First-principles data

Formula	Space group	System	Method	Result	observed
hexagonal silver fluoride AgF	P6$_3$/mmc	-	r2SCAN+rVV10	density ρ 7.66 g/cm3; energy above the convex hull of competing phases -23 meV atom⁻¹; cohesive energy (E$_{coh}$) 3.20 eV/atom	AgF (Fm-3m): density = 7.076 g/cm³ (293 K), cohesive energy = 571 kJ/mol, or 2.96 eV per atom (heats of formation)
ZrNbAl	Pnma	-	r2SCAN	cell volume per atom 19.3 A^3/atom	-
Zr2Al	I4/mmm	-	r2SCAN	formation energy from the elements -0.27 eV/atom	-
rhombohedral silver yttrium selenide AgYSe$_2$	R$\bar{3}$m	-	r2SCAN	density ρ 6.10 g/cm3; energy above the convex hull of competing phases 39 meV atom⁻¹; cohesive energy (E$_{coh}$) 4.41 eV/atom	AgYSe2 (orthorhombic, AgErSe2 type, P212121): density = 5.79 g/cm³ (X-ray density)
Zr2ICl5	Amm2	-	r2SCAN+rVV10	cell volume per atom 29.2 A^3/atom	-
hexagonal hafnium iridium boride HfIr$_3$B$_4$	P6$_3$/m	-	PBE	formation energy from the elements -0.52 eV/atom	-
Lu2Hf2O7	C2/m	-	HSE06	formation energy from the elements -3.61 eV/atom	-
BaSrHf2Te6	Pmn21	-	r2SCAN+rVV10	cell volume per atom 33.1 A^3/atom	-
orthorhombic manganese iron oxide MnFe$_2$O$_4$	Cmcm	-	r2SCAN+U	cell volume per atom 10.1 A^3/atom	MnFe2O4 (Fd-3m): volume = 10.96 Å³/atom (diffraction)
NaB3O5	Cc	-	PBEsol	PBEsol temperature derivative of pressure at constant volume and 300 K 0.90 MPa/K	-
triclinic Ni$_5$In$_2$Si$_6$O$_{20}$	P$\bar{1}$	-	r2SCAN+U	net spin moment 0.00 μB/atom	-
CsFeSeO4	C2	-	PBE	formation energy from the elements -1.22 eV/atom	-
(Cl2)2·H2O	Fdd2	-	r2SCAN+D4	density ρ 1.93 g/cm3; energy above the convex hull of competing phases 40 meV atom⁻¹	-
β-BiI	-	-	r2SCAN+D3	formation energy from the elements -0.33 eV/atom	formation enthalpy = -13.33 kcal/mol (298 K)
Cu3PtTe2I3	P3m1	-	r2SCAN+rVV10	cell volume per atom 26.7 A^3/atom	-
tetragonal Pt-Cu-Al compound Pt$_4$Cu$_5$Al	P4/m	-	r2SCAN	cell volume per atom 13.2 A^3/atom	-
ThAs2	P4/nmm	-	r2SCAN	net spin moment 0.00 μB/atom	-
cubic perovskite CsMnF$_3$	-	-	r2SCAN+U	formation energy from the elements -3.02 eV/atom	-
orthorhombic CsB$_2$F$_7$	P2$_1$2$_1$2	-	PBE	density ρ 2.58 g/cm3; energy above the convex hull of competing phases 3 meV atom⁻¹; cohesive energy (E$_{coh}$) 5.08 eV/atom	-
rhombohedral magnesium titanium tungsten boride MgTiWB$_6$	R3m	-	PBE	cell volume per atom 8.7 A^3/atom	-
hexagonal LiRh$_6$SiP$_3$	P$\bar{6}$m2	-	r2SCAN	formation energy from the elements -0.85 eV/atom	-
GdMgPd2	Fm-3m	-	PBE	density ρ 8.29 g/cm3; energy above the convex hull of competing phases 41 meV atom⁻¹; cohesive energy (E$_{coh}$) 3.91 eV/atom; DOS(E$_F$) 0.51 per eV per atom	-
K2MoO4	I-42d	-	r2SCAN	density ρ 2.56 g/cm3; cohesive energy (E$_{coh}$) 4.91 eV/atom	K2MoO4 (monoclinic, C2/m): density = 3.105 g/cm³ (X-ray powder diffraction)
orthorhombic calcium zinc germanide Ca$_3$Zn$_5$Ge	Ima2	-	PBEsol	density ρ 4.80 g/cm3; DOS(E$_F$) 0.47 per eV per atom	-
tetragonal lead titanium vanadium oxide Pb$_2$TiVO$_6$	I4mm	-	r2SCAN+U	shear modulus 46 GPa; E-modulus 113 GPa	-
tetragonal KLi$_2$BAs$_2$	I4/mmm	-	r2SCAN	cell volume per atom 22.4 A^3/atom	-
Ti$_2$Mo$_2$AlC$_3$ MAX phase	-	-	PBE	formation energy from the elements -0.58 eV/atom	-
tetragonal CsKSrWO$_5$	P4/nmm	-	PBEsol, quasi-harmonic to first order	direction-averaged linear CTE at room temperature from PBEsol 17.4 ×10⁻⁶ K⁻¹; mean linear CTE (300–1000 K, PBEsol) 18.4 ×10⁻⁶ K⁻¹; Grüneisen γ (PBEsol, 300 K) 1.35; α$_V$ B$_T$ (300 K, PBEsol) 2.68 MPa/K	-
cubic Y-Sc-Pd compound YScPd$_2$(111) surface	Fm$\bar{3}$m	-	r2SCAN	work function Φ 3.20 eV	-
Cs2Rb2Al5F19	P4/mmm	compare: mixture	PBEsol	volume calculated with the PBEsol functional 14.28 A^3/atom; formation energy calculated with the PBEsol functional -3.355 eV/atom	-
KHgCl3	P4/mmm	-	DD-r2SCANH with spin-orbit coupling	DD-r2SCANH minimum direct gap minus fundamental gap 1.46 eV	-
NbTcO4	P21	-	r2SCAN	cell volume per atom 11.3 A^3/atom	-